| compound | symmetry | system | functional | volume per atom [Å3/atom] | experimental value |
|---|---|---|---|---|---|
| lithium zinc germanate | Pc | - | DFT-HSE06 | 10.9 | - |
| Y2GaTe | P63/mmc | - | DFT-PBEsol | 27.0 | - |
| SrCaF4 | P4/mmm | - | r2SCAN+rVV10 | 14.6 | - |
| La3Pd6Al2 | Im-3m | - | DFT-r2SCAN | 20.6 | - |
| alpha-tin | - | - | r2SCAN+rVV10 | 34.8 | volume = 34.19 Å³/atom (diffraction) |
| HfMnSi | Pnma | - | DFT-r2SCAN | 15.6 | - |
| Bi4GeTe7 | P-3m1 | - | r2SCAN+rVV10 | 33.5 | - |
| AgCd2AlS4 | I-42m | - | r2SCAN+rVV10 | 22.9 | - |
| La3Sn | Pm-3m | - | r2SCAN+rVV10 | 31.6 | volume = 33.65 Å³/atom (diffraction) |
| BGGS | P1 | - | DFT-r2SCAN | 23.7 | - |
| NiGeTeO6 | P42nm | - | r2SCAN+U+rVV10 | 10.2 | - |
| AuScS2 | R-3m | - | DFT-HSE06 | 23.0 | - |
| LaV47N24 | Cm | - | DFT-r2SCAN | 10.6 | - |
| LiCuFeO4 | Imma | - | DFT-r2SCAN | 10.2 | - |
| Ge3Se2S | C2/m | - | HSE06+D3 | 20.3 | - |
| LaBi3Se6 | P21/m | - | r2SCAN+rVV10 | 29.2 | - |
| breithauptite (nickel antimonide) | P63/mmc | - | r2SCAN+rVV10 | 16.9 | volume = 17.22 Å³/atom (diffraction) |
| Ta3S2 | I4/mmm | - | r2SCAN+D4 | 17.6 | Ta3S2 (Aem2): volume = 18.05 Å³/atom (diffraction) |
| Sr23Hf4SnO32 | Cmmm | - | DFT-r2SCAN | 17.3 | - |
| Sc5Ga2O2 | Imma | - | DFT-r2SCAN | 17.7 | - |
| Hf5Ga2C3 | R-3m | no spin | DFT-r2SCAN | 15.5 | - |
| Rh3PtH | Pm-3m | - | DFT-r2SCAN | 11.8 | - |
| Ti6Ni16Ge7 | Fm-3m | - | DFT-r2SCAN | 12.4 | - |
| LuAuO2 | R-3m | - | DFT-r2SCAN | 15.6 | - |
| Sr2PdZn | Amm2 | - | DFT-r2SCAN | 29.4 | - |
| Zn4TeSe3 | I-42m | - | DFT-r2SCAN | 24.1 | - |
| Hf2Ni21B6 | Fm-3m | - | DFT-r2SCAN | 9.9 | - |
| Pd5S2 | C2/c | - | r2SCAN+rVV10 | 15.0 | - |
| OsZn15Sn16As24N8 | P1 | - | DFT-r2SCAN | 21.7 | - |
| Sr5CaNb36O96 | C2 | - | DFT-r2SCAN | 12.9 | - |
| perovskite cerium(III) vanadium(III) oxide | Pnma | - | DFT-r2SCAN | 11.9 | volume = 11.87 Å³/atom (diffraction) |
| trirutile-type lithium hexafluorogermanate | - | - | DFT-HSE06 | 10.4 | Li2GeF6 (P321): volume = 10.48 Å³/atom (diffraction) |